B20 CoSi
functional: DFT-PBEsol
incompressibility: 242 GPa
experiment: bulk modulus = 207 GPa

ordered Zr0.75Ti0.25N (Pm-3m)
functional: DFT-PBEsol
incompressibility: 272 GPa

TiMo (Pm-3m)
functional: DFT-PBE
incompressibility: 173 GPa

ordered Si0.5Ge0.5 (Pmma)
functional: DFT-PBEsol
incompressibility: 81 GPa

W3Ni (Pm-3m)
functional: EAM (force field)
incompressibility: 155 GPa

TaAs2 (I4/mmm)
functional: DFT-r2SCAN
incompressibility: 153 GPa

ordered Ge0.25Si0.75 (Fmm2)
functional: DFT-PBEsol
incompressibility: 80 GPa

ordered AlAs0.75P0.25 (P-43m)
functional: GFN1-xTB (tight binding)
incompressibility: 69 GPa

SrMg2As2 (P-3m1)
functional: PET-OMAD-S (machine-learned potential)
incompressibility: 48 GPa

SnPbTe2 (P4/mmm)
functional: DFT-PBEsol
incompressibility: 47 GPa

K4Cl3F (Pm-3m)
functional: DFT-PBEsol
incompressibility: 21 GPa

Zr2CB (P-3m1)
functional: PET-OMat-S (machine-learned potential)
incompressibility: 186 GPa